Calculated properties

PBE predicts that Si3Ge5 (P-43m) (+0.5% biaxial strain in the (001) plane) (remark: without LO-TO splitting) has a highest phonon wavenumber at q = 0 (without LO–TO splitting) of 390 cm⁻¹.
PBEsol predicts that Ca2F3Cl (R3m) (remark: without LO-TO splitting) has a highest phonon wavenumber at q = 0 (without LO–TO splitting) of 374 cm⁻¹.
SevenNet-l3i5+D3(BJ) (machine-learned potential) predicts that ordered KCl₀.₅Br₀.₅ (R3̄m, #166) (uniaxial ε_[112̄0] = +3%, ε⊥ = 0) (remark: without LO-TO splitting) has a highest phonon wavenumber at q = 0 (without LO–TO splitting) of 141 cm⁻¹.
Measurements on SiO2 (P41212) find a highest zone-centre phonon of 1196 cm⁻¹ (powder, infrared spectroscopy). SevenNet-l3i5 (machine-learned potential) gives α-cristobalite SiO₂ (P4₁2₁2, #92) (remark: without LO-TO splitting) a highest phonon wavenumber at q = 0 (without LO–TO splitting) of 1173 cm⁻¹.
MACE-MPA-0 (machine-learned potential) predicts that Ga₂Al₂GeO₈ (C2/m, #12) (remark: without LO-TO splitting) has a highest phonon wavenumber at q = 0 (without LO–TO splitting) of 812 cm⁻¹.
LDA predicts that CsCl-type RuSi (Pm3̄m, #221) (remark: without LO-TO splitting) has a highest phonon wavenumber at q = 0 (without LO–TO splitting) of 238 cm⁻¹.
In experiments on unstrained GaP (F-43m), the highest zone-centre phonon is 364.8 cm⁻¹ (far-infrared ellipsometry). PBEsol gives GaP (R-3m) (+2% biaxial strain in the (11-20) plane, other dimensions held) (remark: without LO-TO splitting) a highest phonon wavenumber at q = 0 (without LO–TO splitting) of 434 cm⁻¹.
MACE-MPA-0 (machine-learned potential) gives La₂CrVO₆ (P4/mmm, #123) (remark: without LO-TO splitting) a highest phonon wavenumber at q = 0 (without LO–TO splitting) of 614 cm⁻¹.
As measured, unstrained ZnSe (zincblende, F-43m) has a highest zone-centre phonon of 207 cm⁻¹ (Raman scattering). PBEsol predicts that ZnSe (P6₃mc, #186) (at the lattice parameters of ZnS) (remark: without LO-TO splitting) has a highest phonon wavenumber at q = 0 (without LO–TO splitting) of 278 cm⁻¹.
LDA predicts that rock-salt TiN (Fm-3m) (remark: without LO-TO splitting) has a highest phonon wavenumber at q = 0 (without LO–TO splitting) of 554 cm⁻¹.
PBEsol predicts that CdZn3S4 (P3m1) (remark: without LO-TO splitting) has a highest phonon wavenumber at q = 0 (without LO–TO splitting) of 342 cm⁻¹.
PBEsol predicts that chalcopyrite ZnSnP2 (I-42d) (remark: without LO-TO splitting) has a highest phonon wavenumber at q = 0 (without LO–TO splitting) of 350 cm⁻¹.
PET-OMAD-S (machine-learned potential) predicts that ordered Sn₀.₂₅Ge₀.₇₅S (C2/m, #12) (remark: without LO-TO splitting) has a highest phonon wavenumber at q = 0 (without LO–TO splitting) of 237 cm⁻¹.
PBE predicts that MgCdPb₂O₄ (Pm, #6) (under +1.8% shear between [001] and [010]) (remark: without LO-TO splitting) has a highest phonon wavenumber at q = 0 (without LO–TO splitting) of 559 cm⁻¹.
PBE predicts that NiAl₂ (Immm, #71) (biaxially strained by -2.4% in the (001) plane, cell otherwise fixed) (remark: without LO-TO splitting) has a highest phonon wavenumber at q = 0 (without LO–TO splitting) of 460 cm⁻¹.
MACE-MPA-0 (machine-learned potential) predicts that TaMoIr2 (P4/mmm) (remark: without LO-TO splitting) has a highest phonon wavenumber at q = 0 (without LO–TO splitting) of 197 cm⁻¹.